Computed values

According to HSE06@PBE, WMoS2Se2 in Pm has a calculated direct gap E$_g$,dir of 1.900 eV. In the lab, WMoS2Se2 (alloy, P63/mmc) shows an optical gap of 1.74 eV (nanostructure, UV-Vis absorbance).
At the PBE level, a (11$\bar{2}$0)-oriented surface of ordered Cd$_{0.5}$Hg$_{0.5}$S in No. 160 (t$_{film}$ = 8.4 Å) shows a surface energy γ of 0.25 J/m^2.
According to PBEsol, $\mathrm{Si_{Al}}$ (site 4 of 5) in ordered W$_{0.5}$Mo$_{0.5}$Al$_5$ in No. 149 (on 1 of 40 sublattice sites) has an energy of substitution of 0.06 eV.
At the PBEsol level, the (10-10) surface of MoP in P63/mmc (5.5 Å film) shows a workfunction of 4.78 eV.
According to LDA, the (010) surface of Mg3Cu5 in Amm2 (12.0 Å film) (remark: doubtful: it includes the strain energy of another functional's geometry) has a surface energy γ of 1.75 J/m^2.
At the PBEsol+U level, ordered Mg$_{0.5}$Cd$_{0.5}$Cr$_2$Se$_4$ in No. 216 shows an electron effective mass m* of 0.44 m_e.
At the PBEsol level, the (11-20) surface of AlB2P2As in P3m1 (8.3 Å film) (remark: doubtful: the gap is so narrow that the bands may be crossed or inverted) shows a calculated E$_{gap}$ of 0.04 eV.
At the PBE level, a (0001)-oriented surface of D019 Ti$_3$Al (t$_{film}$ = 4.6 Å) shows a calculated E$_{gap}$ of 0.00 eV. When bulk Ti3Al (P63/mmc) is measured, the band gap is 0 eV (metallic, no gap).
At the PBEsol level, a (010)-oriented surface of NbMn in No. 65 (t$_{film}$ = 13.4 Å) shows a mean nearest-neighbour (NN) spacing of 2.543 Å, a slab thickness d between the centres of the outermost atoms of 11.35 Å and a shortest interatomic contact of 2.499 Å.
At the r²SCAN level, a freestanding sheet of TiSnS$_2$Se$_2$ in No. 12 (2-layer) shows a workfunction of 6.10 eV.
At the PBEsol level, $\mathrm{Va_{Ge}}^{×}$ (site 3 of 6) in ordered Ge$_{0.75}$Si$_{0.25}$ in No. 156 (32-atom supercell) (remark: doubtful: the moment doesn't fit the electron count, so bands are partly filled on this k-mesh) shows a total spin magnetic moment of the cell of 0.555 μ_B and a largest local spin magnetic moment μ$_{spin}$ of 0.078 μ_B.
According to PBE, $\mathrm{Va_{C}}^{×}$ (next to 1 Hf and 3 Si) in HfSiC$_2$ in No. 156 (32-atom supercell) has a calculated largest energy gap near the Fermi level of 0.282 eV and a calculated energy of the lowest unoccupied state relative to the highest occupied state of 0.000 eV.
At the r²SCAN level, the (11-20) surface of BaCeO2F2 in R3m (4.1 Å film) shows an electron affinity of 3.00 eV.
According to PBEsol, the (101) surface of InTe in I4/mcm (8.1 Å film) has a surface energy γ of 0.42 J/m^2.
At the PBEsol level, Ca2GaTaO6 in I4/m shows a ⟨ε$_∞$⟩ of 4.566, an isotropically averaged refractive index n(λ → ∞) of 2.137 and a birefringence Δn (n$_e$ − n$_o$) of 0.033.
At the revPBE level, the (110) surface of NiSi2 in Fm-3m (7.7 Å film) shows a workfunction of 4.42 eV. In the lab, NiSi2 (Fm-3m) shows a work function of 5.03 eV.
At the LDA level, a (11$\bar{2}$0)-oriented surface of LiCaGaAs$_2$ in No. 156 (t$_{film}$ = 6.2 Å) shows an electron affinity of 3.90 eV.
At the PBEsol level, ZnCd3Se4 in P-43m shows a formation energy of -0.52 eV per atom.
According to LDA, a sheet of CeLaTe6 in Amm2 (1 layer) has a largest local spin magnetic moment μ$_{spin}$ of 0.529 μ_B.
At the PBEsol level, a (100)-oriented surface of ordered Ge$_{0.5}$Si$_{0.5}$O$_2$ in No. 113 (t$_{film}$ = 4.4 Å) (remark: doubtful: it includes the strain energy of another functional's geometry) shows a surface energy γ of 0.64 J/m^2.
At the HSE06@PBE level, a (0001)-oriented surface of beta-Sn$_3$N$_4$ in No. 176 (t$_{film}$ = 6.9 Å) shows an ionization potential (IP) of 6.00 eV. As measured, Sn3N4 (Fd-3m) has an ionisation energy of 5.9 eV (film).
According to r²SCAN, a (11$\bar{2}$0)-oriented surface of ordered In$_{0.2}$Ga$_{0.8}$As$_{0.8}$Sb$_{0.2}$ in No. 160 (t$_{film}$ = 4.1 Å) has an electron affinity of 3.64 eV.
According to PBEsol, a neutral B-on-As antisite in cubic BAs in F-43m (54-atom cell) has an average outward displacement of the defect's nearest neighbors of -0.240 Å and a max. displacement of host atoms of 0.240 Å.
According to PBE+D3(BJ), a freestanding sheet of BiSbSeTe$_2$ in No. 11 (1-layer-thick film) has an electron affinity of 4.37 eV.
According to r²SCAN, $\mathrm{I_{i}}^{×}$ in marshite (CuI) (32-atom supercell) has a max. displacement of host atoms of 0.790 Å.
At the PBEsol level, a (11$\bar{2}$0)-oriented surface of CuPt-type In$_{0.5}$Ga$_{0.5}$P (t$_{film}$ = 8.0 Å) shows an electron affinity of 4.06 eV.
At the PBE level, $\mathrm{Va_{Te}}^{×}$ in Ti$_5$Te$_4$ in No. 87 (27-atom supercell) shows a mean density of states in a window of roughly ±0.4 eV centred on E$_F$ of 0.978 states/eV per atom.
According to PBE, In substituting for Cd (site 2 of 2) in Cd2MnS3 in P3m1 (25% In) (remark: not the ground state; doubtful: the moment doesn't fit the electron count, so bands are partly filled on this k-mesh) has a total spin magnetic moment of the cell of 9.286 μ_B and a largest local spin magnetic moment μ$_{spin}$ of 4.139 μ_B.
At the PBEsol+SOC level, the (0001) surface of trigonal Te in P3121 (9.9 Å film) shows a workfunction of 4.62 eV. Experimentally, Te (hexagonal, P3121) has a work function of 4.95 eV.
According to PET-OMat-S (machine-learned potential), antifluorite Na$_2$Te has a formation energy of -0.95 eV per atom. Measurements on Na2Te (Fm-3m) find a formation enthalpy of -84 kcal/mol (298 K).
At the r²SCAN level, AgAlSeS in No. 24 (remark: doubtful: it includes the strain energy of another functional's geometry) shows an energy relative to the composition-weighted average of AgAlSe$_2$ and AgAlS$_2$ in their I$\bar{4}$2d forms of 4.746 meV per atom.
At the PBE+D3 level, ordered SiSe$_{1.5}$S$_{0.5}$ in No. 5 (remark: doubtful: it includes the strain energy of another functional's geometry) shows an energy relative to the composition-weighted average of SiS$_2$ and SiSe$_2$ in their I$\bar{4}$2d forms of 5.718 meV per atom.